Computed values

magnesium copper arsenide Mg₃Cu₃As₄ (P-43m, cubic), under biaxial strain of +2% in the (001) plane / PBE / theoretical density 4.500 g cm⁻³ / mean nearest-neighbour distance 2.538 Å / shortest Mg–neighbor distance in the first coordination shell 2.699 Å / maximum first-shell Mg–neighbour separation r_max 3.005 Å / strain component in the direction normal to (001) -2.343 %
Si2N2O (Cmc21) / PET-OMAD-S (machine-learned potential) / average volume per atom 12.0 A^3/atom; vs experiment: volume = 11.82 Å³/atom (diffraction)
Cu2MnTiS4 (I-42m) / PBEsol (remark: not the ground state) / average volume per atom 18.5 A^3/atom
hcp Li (P6₃/mmc, hexagonal), under biaxial strain of +2.4% in the (11-20) plane / SevenNet-l3i5 (machine-learned potential) / lowest zone-center optical phonon frequency (negative if imaginary) 75.64 cm⁻¹
gallium scandium indium nitride Ga₆ScInN₈ (R-3m, rhombohedral) / PBE / theoretical density 6.889 g cm⁻³ / mean nearest-neighbour distance 2.167 Å / lattice parameter a 3.091 Å / c-axis length 60.30 Å / average distance from the Ga site to its 6 nearest neighbors 2.160 Å
zirconium chloride ZrCl₄ (P2/c, monoclinic), 6 GPa / PBE+D3(BJ) / average volume per atom 22.0 A^3/atom; vs experiment: ZrCl4 (Pa-3) at ambient pressure: volume = 27.48 Å³/atom (diffraction)
indium aluminum arsenide InAl₂As₃ (P3m1, trigonal) / PBEsol / direction-averaged hole mass mh (harmonic mean) 0.184 m0
LiSc intermetallic (P4/nmm, tetragonal), ordered P4/nmm structure with 17% unlike-atom pairs / PET-OMat-S (machine-learned potential) / average volume per atom 22.4 A^3/atom
fcc Ir (Fm-3m) / PBE / bulk modulus 355 GPa; vs experiment: bulk modulus = 360 GPa (fcc, 300 K, synchrotron powder XRD in diamond-anvil cell)
Fe3CoB4 (Pm), -3.6% uniaxial strain along [010] / PBEsol / density of states within about 0.2 eV of the Fermi energy 0.653 states/eV per atom / spin polarization near EF -70.74 % / largest single-site spin moment (m_max) 1.251 Bohr magnetons / strain energy 9.084 meV/atom / stress along the uniaxial loading direction (positive for tension) -10.91 GPa
ruthenium mercury carbide Ru₃HgC (Pm-3m, cubic) / LDA (remark: doubtful) / formation energy from the elements 0.36 eV/atom
ZrTiO4 (Pmn21), -1% biaxial strain in the (001) plane / LDA / calculated electronic band gap 3.30 eV; vs experiment: unstrained ZrTiO4 (alloy, Pbcn): band gap = 3.65 eV (diffuse reflectance at room temperature)
antifluorite Na₂O, [001], [110] shear strain component = +4.5% / optB88-vdW (remark: doubtful) / direction-averaged hole mass mh (harmonic mean) 1.289 m0
MgZn2HgSe4 (Pmm2), +1% biaxial strain in the (001) plane / PBE+D3(BJ) / strain energy 0.752 meV/atom / average in-plane normal stress (+ tensile, − compressive) 0.477 GPa
scandium cadmium indium oxide ScCdInO₄ (R3m, rhombohedral) / PBEsol / electron effective mass m* 0.27 m0
hafnium titanium tungsten silicide Hf₂TiWSi₄ (Pmmm, orthorhombic), 12 GPa / r2SCAN / average volume per atom 14.7 A^3/atom